Simulation summary

Crystal; Space group; System; experiment; Theory; Remark; Result
hexagonal Mn2YNaO6; P-6m2; -; -; PBE; -; magnetization M 0.60 μB per atom
orthorhombic BeCl2; Ibam; at the lattice parameters of BeBr2; -; rev-vdW-DF2; -; theoretical VBM–CBM gap 5.94 eV
TeSe; P3221; +1.6% biaxial strain in the (0001) plane; -; PET-OMat-S+D3(BJ) (machine-learned potential); -; volume 28.7 Å³/atom
monoclinic Nb2HfN3; P2/m; -; -; PBEsol; -; DOS near E_F (about ±0.4 eV) 0.407 states/eV per atom
hexagonal Al3Ta3C5; P63/mmc; -0.5% [1-100] uniaxial strain; -; MACE-MPA-0 (machine-learned potential); -; volume 11.2 Å³/atom
rock-salt CsBr; Fm-3m; -; CsBr (Pm-3m): band gap = 7.3 eV; HSE06@PBE; -; theoretical minimum direct band gap 5.572 eV
cubic TaC; -; ε = +1.5% along [111], all other strain components zero; -; PBEsol; -; "DOS at E_F 0.325 states/eV per atom; average v_F 9.461 10⁵ m/s; strain energy 4.187 meV/atom; uniaxial stress (+ tensile, − compressive) 8.243 GPa"
YGa3Al4N8; Pm; -; -; PBE; doubtful: it includes the strain energy of another functional's geometry; E_f -1.10 eV/atom
MnFe3; P4/mmm; -; -; PW91; -; magnetization M 1.77 μB per atom
delta-MoN; P63mc; -; volume = 10.01 Å³/atom (diffraction); PBE; -; volume 10.2 Å³/atom
monoclinic GeSi2O6; C2; ε = +2.4% along [001], all other strain components zero; -; PBEsol; -; "avg. NN distance r_NN 1.640 Å; d_min(Si–first shell) 1.623 Å; maximum first-shell Si–neighbour separation r_max 1.632 Å"
TiNi2Al; Fm-3m; -; -; PET-OMat-S (machine-learned potential); -; lowest optical phonon frequency at Γ (imaginary shown as negative) 107.9 cm-1
trigonal Sn3S4Se2; P3m1; +3.6% equibiaxial strain in (0001); -; LAK; doubtful: it includes the strain energy of another functional's geometry; strain energy 11.44 meV/atom
MgZnO2; R3m; -1.6% biaxial strain in the (0001) plane; -; PBEsol; -; volume 11.6 Å³/atom
TiTaS2Te2; -; sheet, -1% biaxial strain in its plane; -; PBE; -; DOS near E_F (about ±0.2 eV) 0.590 states/eV per atom
rhombohedral Ge2Sc4Se3Te5; R3m; -; -; rev-vdW-DF2; -; "ρ 5.058 g/cm^3; avg. NN distance r_NN 2.740 Å; lattice parameter a 3.832 Å; lattice parameter c 92.92 Å; average Sc-site bond length (first coordination sphere) 3.156 Å"
rhombohedral FeCrO3; R3c; -; -; SevenNet-0 (machine-learned potential); -; "G_H 65.18 GPa; aggregate Young's modulus Y (VRH) 170.9 GPa; elastic stiffness constant C11 238.8 GPa; elastic stiffness constant C12 115.2 GPa; elastic stiffness constant C13 105.8 GPa; elastic stiffness constant C33 226.9 GPa"
rhombohedral Ti2SrBaO6; R3m; (0001) biaxial strain, ε_∥ = +2%, ε_⊥ = 0; "Ba0.5Sr0.5TiO3 (alloy, Pm-3m): electronic permittivity = 5.37 (298 K, square of refractive index, film deposited at 0% OMR, refractive index squared); Ba0.5Sr0.5TiO3 (alloy, perovskite, Pm-3m): refractive index = 2.19 (film, at 850 nm, average over 800-900 nm, Swanepoel envelope)"; PBEsol; -; "lowest optical phonon frequency at Γ (imaginary shown as negative) 78.61 cm-1; average ε_∞ 5.878; static refractive index n(0) averaged over directions 2.424; refractive index difference n_e − n_o -0.111"
rhombohedral AlY3O6; R3; -; -; PBEsol; -; E_f -3.41 eV/atom
TaW3Si8; I4/mmm; +3% uniaxial strain along [001]; -; MACE-MPA-0 (machine-learned potential); -; "strain energy 21.56 meV/atom; uniaxial stress (+ tensile, − compressive) 16.33 GPa"
rhombohedral GeSi2C2; R3m; -0.8% equibiaxial strain in (0001); -; PET-MAD-S 1.6 (machine-learned potential); -; "strain energy 1.753 meV/atom; average in-plane normal stress (+ tensile, − compressive) -2.829 GPa"
tetragonal CuNaSe; P4/nmm; -; volume = 19.11 Å³/atom (diffraction); PBEsol; -; volume 18.4 Å³/atom
monoclinic Y5LaO9; Cm; -0.8% equibiaxial strain in (001); -; HSE06@PBE; -; theoretical minimum direct band gap 5.748 eV
trigonal SiC; P3m1; -; SiC (R3m): volume = 10.36 Å³/atom (diffraction); PET-OMat-S (machine-learned potential); -; volume 10.9 Å³/atom
SnGeSi6O16; C2; -; -; HSE06@PBE; -; theoretical minimum direct band gap 5.857 eV
L12 NiAu3; Pm-3m; -; -; PBE; -; "average v_F 4.445 10⁵ m/s; G_H 26.04 GPa; aggregate Young's modulus Y (VRH) 74.05 GPa; elastic stiffness constant C11 170.3 GPa; elastic stiffness constant C12 151.2 GPa; elastic stiffness constant C44 49.58 GPa"
rhombohedral ZnPbTe2; R-3m; -; -; MACE-MPA-0 (machine-learned potential); -; "G_H 10.49 GPa; aggregate Young's modulus Y (VRH) 29.23 GPa; elastic stiffness constant C11 55.16 GPa; elastic stiffness constant C12 43.66 GPa; elastic stiffness constant C13 34.66 GPa; elastic stiffness constant C33 73.39 GPa"
cubic ZnMn3N; Pm-3m; -; -; LDA; -; magnetization M 0.65 μB per atom
trigonal Al2Ga4P3As3; P3m1; +0.5% [11-20] uniaxial strain; -; r2SCAN+D3(BJ); -; theoretical minimum direct band gap 1.239 eV
monoclinic NiCo2FeB2; Cm; -; -; LDA; doubtful: it includes the strain energy of another functional's geometry; E_f -0.32 eV/atom
Zr2TiSnS8; C2/m; +2.4% biaxial strain in the (100) plane, other dimensions held; -; PBE; -; theoretical VBM–CBM gap 0.00 eV
trigonal ordered In0.5Ga0.5P; P3m1; -0.8% equibiaxial strain in (0001); unstrained In0.5Ga0.5P (alloy, F-43m): band gap = 1.9 eV (298 K, direct, random alloy (disordered Ga/In)); GW (G0W0@PBE); -; theoretical minimum direct band gap 1.352 eV